We ran HSE06+D3(BJ) on ordered In0.2Ga0.4Al0.4As in R3m, no. 160 and found that its theoretical direct band gap is 0.956 eV. We ran rVV10 on AlN in Fm-3m and found that its theoretical direct band gap is 5.166 eV. In experiments on AlN (F-43m), the smallest direct gap is 5.93 eV (film, spectroscopic ellipsometry). When the (11-20) surface of Na3ClI2 in P-3m1 (8.8 Å film) is calculated with hybrid DFT (HSE06), the theoretical direct band gap is 4.396 eV. When ordered ZnS0.2Se0.4Te0.4 in R3m, no. 160 is calculated with DFT (PBE), the theoretical direct band gap is 0.394 eV. When the (11-20) surface of TiSiC2 in P3m1 (8.1 Å film) is calculated with HSEsol, the theoretical direct band gap is 1.890 eV. We ran MS2 on a (11-20)-oriented surface of GaAlNP in P3m1, no. 156 (5.2 Å slab) and found that its theoretical direct band gap is 1.879 eV. When ordered Cd0.5Zn0.5S0.5Se0.5 in P3m1, no. 156 is calculated with AM05, the theoretical direct band gap is 1.250 eV. In experiments on Cd0.5Zn0.5S0.5Se0.5 (wurtzite, P63mc), the band gap is 2.45 eV (film, 300 K, optical transmission). We ran GLLB-SC on a two-dimensional crystal of ordered Hf0.5Zr0.5S2 in P2/m, no. 10 (2 ML) and found that its theoretical direct band gap is 2.130 eV.